Simulation summary

AgLaO$_2$ (P6$_3$/mmc) by PET-MAD-S 1.6 (machine-learned potential) → atomic volume 16.1 Å³/atom
HfZr$_2$NbN$_4$ (P3m1) by r²SCAN+SOC → near-Fermi-level density of states (DOS, window half-width ≈ 0.2 eV) 0.361 states/eV per atom
RuAl2 (Fddd), +1.5% uniaxial strain along [010] by MACE-MPA-0 (machine-learned potential) → atomic volume 14.0 Å³/atom
MgTiZnPt (F$\bar{4}$3m) by HISS → near-Fermi-level density of states (DOS, window half-width ≈ 0.2 eV) 0.373 states/eV per atom, Fermi velocity averaged over the Fermi surface 3.785 10⁵ m/s
YNi3ZnAl (P2/m), on the lattice of CaNi3ZnAl by r²SCAN+SOC → near-Fermi-level density of states (DOS, window half-width ≈ 0.2 eV) 0.660 states/eV per atom
Zr2BiAsSe2 (Cm) by rSCAN → near-Fermi-level density of states (DOS, window half-width ≈ 0.4 eV) 0.198 states/eV per atom
CuSn5 (Cmmm) by r²SCAN → formation energy from the elements 0.27 eV/atom
NbWV$_2$Ge$_2$ (P4mm) by HSE (remark: doubtful: the cell is unstable against strain in DFT) → stiffness matrix element C11 224.3 GPa, stiffness matrix element C12 277.6 GPa, stiffness matrix element C13 141.6 GPa, stiffness matrix element C33 396.1 GPa, stiffness matrix element C44 95.56 GPa
ZnGa$_2$ZrN$_4$ (I$\bar{4}$) by HSE → atomic volume 12.5 Å³/atom
Y2ScGaN4 (Pmmm) by vdW-DF3-opt2 (remark: without LO-TO splitting) → highest optical phonon frequency at Γ 623 1/cm
YNi$_2$Si$_2$ (I4/mmm), +2% biaxial strain in the (110) plane by HSE → near-Fermi-level density of states (DOS, window half-width ≈ 0.2 eV) 0.440 states/eV per atom, elastic strain energy 8.525 meV/atom, average in-plane normal stress (+ tensile, − compressive) 4.312 GPa
Hf2Nb2Zn (I4/mmm) by GGA-PBEsol → unit-cell edge length a 3.324 Å, lattice parameter c 16.53 Å, density 11.06 g/cm³, avg. NN distance r$_{NN}$ 2.829 Å, Zn–neighbour distance averaged over the 14 closest atoms 3.069 Å
K$_3$F$_2$Cl (P$\bar{3}$m1) by GGA-PBEsol → static k value 6.1
Ca$_2$Ag$_3$Sn (R$\bar{3}$m) by r²SCAN → ρλ along the c-axis 11.79 10⁻¹⁶ Ω m²
HfTi$_2$C$_3$ (P$\bar{3}$m1), at 10 GPa by GGA-PBEsol → atomic volume 12.2 Å³/atom
PtCoO$_2$ (R$\bar{3}$m) by r²SCAN → intrinsic resistivity at 300 K 3.5 μΩ-cm [experiment: resistivity 1.8 μΩ cm (delafossite 3R, single crystal, in the basal plane, 295 K, electrical transport)]
Se (C2/m), at 4 GPa by vdW-DF → atomic volume 27.5 Å³/atom [experiment: Se (P21/c) at ambient pressure: volume 30.13 Å³/atom (diffraction)]
MgCdO2 (R-3m), -1% biaxial strain in the (0001) plane by MS2 → elastic strain energy 2.086 meV/atom, average in-plane normal stress (+ tensile, − compressive) -2.861 GPa
ZnSiSe3 (R-3) by r²SCAN+rVV10 (remark: doubtful: it includes the strain energy of another functional's geometry) → formation energy from the elements -0.44 eV/atom
B4N3P (Pm) by PET-OMat-S (machine-learned potential) → atomic volume 7.3 Å³/atom
ScTiPd4Al2 (P4/mmm) by MACE-MPA-0 (machine-learned potential) → Hill-averaged shear modulus G$_H$ 22.59 GPa, VRH-averaged elastic modulus E 64.04 GPa, stiffness matrix element C11 194.4 GPa, stiffness matrix element C12 74.74 GPa, stiffness matrix element C13 127.7 GPa, stiffness matrix element C33 128.5 GPa
YCuSnSe$_2$S (Cc), -1.2% biaxial strain in the (100) plane by HSE → computed band gap E$_g$ 2.01 eV
LiYS$_2$ (I4$_1$/amd), +1.6% biaxial strain in the (001) plane by SevenNet-l3i5 (machine-learned potential) → elastic strain energy 5.000 meV/atom, average in-plane normal stress (+ tensile, − compressive) 2.328 GPa
tin sesquiselenide (R$\bar{3}$m) by optB88-vdW → near-Fermi-level density of states (DOS, window half-width ≈ 0.2 eV) 0.458 states/eV per atom, Hill-averaged shear modulus G$_H$ 9.64 GPa, VRH-averaged elastic modulus E 26.55 GPa, stiffness matrix element C11 71.27 GPa, stiffness matrix element C12 30.74 GPa, stiffness matrix element C13 25.06 GPa